Simulation summary

r2SCAN meta-GGA gives Aurivillius-phase SrBi₂Ta₂O₉ (Cmc2₁) an electron density-of-states effective mass of 1.19 m_e, a smallest principal value of the conduction-band effective mass tensor of 0.36 m_e, a splitting between the lowest and next conduction bands at the conduction band minimum of 0.07 eV, a density of states effective mass of holes mdh of 9.14 m_e, a hole effective mass in the lightest direction of 2.90 m_e and a hole effective mass in the heaviest direction of 6.90 m_e.
r²SCAN+rVV10 predicts that rhombohedral LiPbCl₃ (R3c) has a static dielectric constant ε0 of 16.5.
r2SCAN meta-GGA gives PbCeV2O8 (I-4m2) a magnetic moment per atom of 0.00 μ_B/atom.
r²SCAN+rVV10 predicts that K2TeSe2 (Immm) has a theoretical density of 3.97 g/cm³ and a cohesion energy of 2.91 eV atom⁻¹.
r2SCAN meta-GGA gives hexagonal Y₂Ga₂AlSi (P6̄m2) an average volume per atom of 20.5 Å^3/atom.
r2SCAN meta-GGA gives orthorhombic AlTaO₄ (Cmmm) a static dielectric constant ε0 of 43.3.
r2SCAN meta-GGA predicts that rocksalt InAs (Fm3̄m) has a phonon-limited resistivity at 300 K along the most conductive direction (r2SCAN) of 34.66 μΩ cm.
r2SCAN meta-GGA gives rhombohedral ZnGaSbTe (R3m) a high-frequency dielectric constant ε∞ of 11.10.
HSE06 hybrid DFT predicts that trigonal BaGaBi (P3̄m1) has a theoretical energy band gap of 0.00 eV.
r²SCAN+rVV10 predicts that NdAgSb2 (P4/nmm) has an average volume per atom of 25.4 Å^3/atom.
HSE06 hybrid DFT gives monoclinic Pb₃Pt₇Se₁₂ (Cm) an average volume per atom of 25.4 Å^3/atom.
r2SCAN meta-GGA gives tetragonal LaVO₄ (temperature: 300, grain: 20) a maximum directional lattice thermal conductivity at 300 K from the Boltzmann transport equation with r2SCAN of 9.96 W m⁻¹ K⁻¹, an isotopically pure average lattice thermal conductivity at 300 K (r2SCAN, BTE) of 8.11 W m⁻¹ K⁻¹, a relative weight of four-phonon processes in the scattering of heat-conducting phonons at 300 K (r2SCAN Boltzmann transport) of 8 % and a Λ at κ_cum/κL = 0.5 (r2SCAN phonon BTE, 300 K) of 37.9 nm.
Boltzmann equation in PET-MAD, on a structure that the potential relaxed and DFT didn't predicts that CaLa2O2S2 (R-3m) (temperature: 300) has a relative weight of the Wigner coherence term in κ_lat at 300 K (BTE with an ML interatomic potential) of 2 %, a 4-phonon scattering normalised by total scattering for heat-transporting modes at 300 K (phonon Boltzmann equation, MLFF) of 5 % and a mean free path above which phonons carry half of the heat at 300 K (Boltzmann transport, machine-learned potential) of 24.2 nm.
HSE06 hybrid DFT predicts that 2H-MoTe₂ (P6₃/mmc) has a theoretical lowest direct bandgap of 1.40 eV. As measured, it has a smallest direct gap of 1.06 eV (roughly, as the A exciton's energy, at an unstated temperature, by spectroscopic ellipsometry, on exfoliated multilayer flakes).
r²SCAN+rVV10, for the best-conducting or the mean polarisation gives tetragonal CsPt₄Si₄ (I4/m) a ħω at interband Im ε = 1 (best-conducting or mean polarization) of 0.53 eV and a first plasmon energy Ep (best-conducting or mean polarisation) of 21.98 eV.
r2SCAN meta-GGA predicts that KP2N3F2 (P31m) has an E_f of -1.51 eV atom⁻¹.